{"compound": "GaTa2Sc2As", "space_group": "F222", "method": "GGA-PBE", "length of lattice vector a [Å]": 5.282, "b-axis length [Å]": 8.913, "cell length c [Å]": 9.314, "density [g/cc]": 9.036, "average nearest-neighbor distance [Å]": 2.730, "minimum distance from As to its nearest neighbors [Å]": 2.641}
{"compound": "Pb2Rh3Se2", "space_group": "R-3m", "method": "GGA-PBEsol", "length of lattice vector a [Å]": 5.718, "cell length c [Å]": 14.42, "density [g/cc]": 10.75, "average nearest-neighbor distance [Å]": 2.550, "minimum distance from Rh to its nearest neighbors [Å]": 2.415, "maximum distance from Rh to its first-shell neighbors [Å]": 2.415, "experiment": "a = 5.721 Å (293 K, X-ray diffraction), density = 10.76 g/cm³ (calculated from X-ray cell)"}
{"compound": "h-BN", "space_group": "P63/mmc", "system": "+1% biaxial strain in the (0001) plane", "method": "r²SCAN+rVV10", "length of lattice vector a [Å]": 2.526, "cell length c [Å]": 6.545, "density [g/cc]": 2.278, "average nearest-neighbor distance [Å]": 1.459, "minimum distance from B to its nearest neighbors [Å]": 1.459, "maximum distance from B to its first-shell neighbors [Å]": 1.459, "experiment": "unstrained BN (graphite-like, P63/mmc): density = 2.25 g/cm³ (crystal specific gravity); unstrained BN (hexagonal (h-BN), P63/mmc): a = 2.504, c = 6.666 Å"}
{"compound": "Si2CGe", "space_group": "I-42d", "method": "GGA-PBEsol", "length of lattice vector a [Å]": 4.981, "cell length c [Å]": 9.619, "density [g/cc]": 3.919, "average nearest-neighbor distance [Å]": 2.047, "minimum distance from Ge to its nearest neighbors [Å]": 2.365, "maximum distance from Ge to its first-shell neighbors [Å]": 2.365}
{"compound": "willemite-II silicon nitride", "system": "biaxial ε_∥ = +1.5%, (111) plane", "method": "GGA-PBE", "length of lattice vector a [Å]": 6.543, "density [g/cc]": 3.328, "average nearest-neighbor distance [Å]": 1.765, "minimum distance from N to its nearest neighbors [Å]": 1.763, "maximum distance from N to its first-shell neighbors [Å]": 1.778, "out-of-plane strain ε_⊥ for the (111) orientation [%]": -0.604, "experiment": "unstrained Si3N4 (amorphous): density = 3.1 g/cm³"}
{"compound": "MoGaAs", "space_group": "I4mm", "system": "+0.8% biaxial strain in the (110) plane", "method": "GGA-PBEsol", "length of lattice vector a [Å]": 3.288, "cell length c [Å]": 8.398, "density [g/cc]": 8.803, "average nearest-neighbor distance [Å]": 2.645, "minimum distance from Mo to its nearest neighbors [Å]": 2.620, "maximum distance from Mo to its first-shell neighbors [Å]": 3.288}
{"compound": "Sn2Cd3Pt3", "space_group": "Pm", "method": "GGA-PBEsol", "length of lattice vector a [Å]": 5.710, "b-axis length [Å]": 4.300, "cell length c [Å]": 6.257, "density [g/cc]": 12.55, "average nearest-neighbor distance [Å]": 2.711, "conventional unit-cell parameter β [°]": 92.52}
{"compound": "B4 zinc(II) oxide", "system": "biaxial ε_∥ = +3%, (11-20) plane", "method": "GGA-PBE", "length of lattice vector a [Å]": 3.338, "cell length c [Å]": 5.465, "density [g/cc]": 5.286, "average nearest-neighbor distance [Å]": 2.021, "minimum distance from Zn to its nearest neighbors [Å]": 2.021, "maximum distance from Zn to its first-shell neighbors [Å]": 2.038, "experiment": "unstrained ZnO (P63mc): a = 3.252, c = 5.203 Å; unstrained ZnO (hexagonal, P63mc): density = 5.7 g/cm³ (293 K)"}
{"compound": "Ti2CN", "space_group": "R-3m", "system": "+4.5% [1-100] uniaxial strain", "method": "GGA-PBE", "length of lattice vector a [Å]": 3.130, "cell length c [Å]": 14.77, "density [g/cc]": 4.974, "average nearest-neighbor distance [Å]": 2.146, "minimum distance from N to its nearest neighbors [Å]": 2.146, "maximum distance from N to its first-shell neighbors [Å]": 2.226}
{"compound": "trigonal dititanium carbide", "space_group": "R-3m", "method": "GGA-PBEsol", "length of lattice vector a [Å]": 3.053, "cell length c [Å]": 14.32, "density [g/cc]": 4.645, "average nearest-neighbor distance [Å]": 2.095}
{"compound": "SnSi4C2Ge3", "space_group": "Cm", "method": "GGA-PBEsol", "length of lattice vector a [Å]": 12.11, "b-axis length [Å]": 3.655, "cell length c [Å]": 8.873, "density [g/cc]": 4.564, "average nearest-neighbor distance [Å]": 2.065, "conventional unit-cell parameter β [°]": 118.8}
{"compound": "CuFe2Sb", "space_group": "I-42m", "method": "GGA-PBE", "length of lattice vector a [Å]": 9.542, "cell length c [Å]": 5.313}
{"compound": "ordered Hf0.5Ti0.5C", "space_group": "R-3m", "method": "r²SCAN", "length of lattice vector a [Å]": 3.181, "cell length c [Å]": 15.52, "density [g/cc]": 9.171, "average nearest-neighbor distance [Å]": 2.230, "minimum distance from Hf to its nearest neighbors [Å]": 2.281, "maximum distance from Hf to its first-shell neighbors [Å]": 2.281}
{"compound": "Ca6SiGeO2", "space_group": "Imm2", "system": "+1.6% [100] uniaxial strain", "method": "GGA-PBE", "length of lattice vector a [Å]": 6.794, "b-axis length [Å]": 9.437, "cell length c [Å]": 6.698, "density [g/cc]": 2.886, "average nearest-neighbor distance [Å]": 2.523, "minimum distance from Ge to its nearest neighbors [Å]": 3.074}
{"compound": "TaNbO5", "space_group": "Pm", "method": "GGA-PBEsol", "length of lattice vector a [Å]": 3.832, "b-axis length [Å]": 3.847, "cell length c [Å]": 6.762, "density [g/cc]": 6.129, "average nearest-neighbor distance [Å]": 1.919, "conventional unit-cell parameter β [°]": 105.9}
{"compound": "Ru6Ta5Ti", "space_group": "P2/m", "system": "biaxial ε_∥ = -1%, (010) plane", "method": "r²SCAN", "length of lattice vector a [Å]": 5.355, "b-axis length [Å]": 4.407, "cell length c [Å]": 7.872, "density [g/cc]": 14.01, "average nearest-neighbor distance [Å]": 2.625, "minimum distance from Ru to its nearest neighbors [Å]": 2.557}
{"compound": "rhombohedral antimony", "space_group": "R-3m", "method": "GGA-PBEsol", "length of lattice vector a [Å]": 4.327, "cell length c [Å]": 11.05, "density [g/cc]": 6.769, "average nearest-neighbor distance [Å]": 2.931, "experiment": "a = 4.307, c = 11.273 Å (trigonal), density = 6.68 g/cm³ (grey, 293 K)"}
{"compound": "K2CoMnF7", "space_group": "Imma", "method": "PBE+U", "length of lattice vector a [Å]": 7.752, "b-axis length [Å]": 10.85, "cell length c [Å]": 8.044}
{"compound": "Ga8Se5S3", "space_group": "Cm", "system": "-1.2% biaxial strain in the (100) plane", "method": "r²SCAN+D3(BJ)", "length of lattice vector a [Å]": 32.55, "b-axis length [Å]": 3.645, "cell length c [Å]": 6.307, "density [g/cc]": 4.739, "average nearest-neighbor distance [Å]": 2.373, "minimum distance from S to its nearest neighbors [Å]": 2.324}
{"compound": "Ta3Mo2C5", "space_group": "Immm", "system": "+1% biaxial strain in the (100) plane", "method": "GGA-PBE", "length of lattice vector a [Å]": 3.104, "b-axis length [Å]": 4.481, "cell length c [Å]": 15.89, "density [g/cc]": 11.94, "average nearest-neighbor distance [Å]": 2.216, "minimum distance from Ta to its nearest neighbors [Å]": 2.211}
{"compound": "Ti2ZrSi2Ge", "space_group": "Cmmm", "system": "-0.75% [100] uniaxial strain", "method": "GGA-PBE", "length of lattice vector a [Å]": 3.731, "b-axis length [Å]": 4.586, "cell length c [Å]": 11.44, "density [g/cc]": 5.359, "average nearest-neighbor distance [Å]": 2.623, "minimum distance from Si to its nearest neighbors [Å]": 2.579}
{"compound": "cubic perovskite SRO", "method": "GGA-PBEsol", "length of lattice vector a [Å]": 3.911, "density [g/cc]": 6.569, "average nearest-neighbor distance [Å]": 2.118, "experiment": "SrRuO3 (orthorhombic, Pnma): density = 6.484 g/cm³"}
{"compound": "Mo3WZr2N6", "space_group": "P3m1", "system": "biaxial ε_∥ = -2%, (11-20) plane", "method": "r²SCAN", "length of lattice vector a [Å]": 2.888, "cell length c [Å]": 17.08, "density [g/cc]": 9.763, "average nearest-neighbor distance [Å]": 2.175, "minimum distance from N to its nearest neighbors [Å]": 2.148, "maximum distance from N to its first-shell neighbors [Å]": 2.297}
{"compound": "ordered VSe1.5Te0.5", "system": "freestanding sheet", "method": "GGA-PBE", "length of lattice vector a [Å]": 3.406, "b-axis length [Å]": 5.888, "average nearest-neighbor distance [Å]": 2.536, "vertical distance between the top and bottom atoms [Å]": 3.444, "minimum distance from Te to its nearest neighbors [Å]": 2.721, "maximum distance from Te to its first-shell neighbors [Å]": 2.722}